Rh2SrBaO6 in P3m1, No. 156 (+1.2% biaxial strain in the (0001) plane) was studied in PET-OMat-S (machine-learned potential), where its atomic volume equals 14.9 Å³ per atom.
Within PBEsol, Mo3Cr5 in P4/mmm is found to have an atomic volume of 12.8 Å³ per atom.
In the lab, PtS (P42/mmc) shows a volume of 18.36 Å³/atom (diffraction). PtS in P42/m, No. 84 was studied in r2SCAN, where its atomic volume equals 17.2 Å³ per atom.
Hg4SSeTe2 in Fmm2, No. 42 was studied in PET-OMat-S+D3(BJ) (machine-learned potential), where its atomic volume equals 31.3 Å³ per atom.
Fe4ReV in F-43m, No. 216 (+2% biaxial strain in the (001) plane) was studied in LDA, where its atomic volume equals 11.2 Å³ per atom.
Within MS-PBEl, CoPd5 in R32 (at 3 GPa) is found to have an atomic volume of 14.0 Å³ per atom.
Within SCAN, Mg2PbSnSe2Te2 in P3m1, No. 156 is found to have an atomic volume of 31.8 Å³ per atom.
As measured, Br (Cmce) has a volume of 33.99 Å³/atom (250 K, diffraction). Br in I4/m, No. 87 was studied in rev-vdW-DF2, where its atomic volume equals 35.5 Å³ per atom.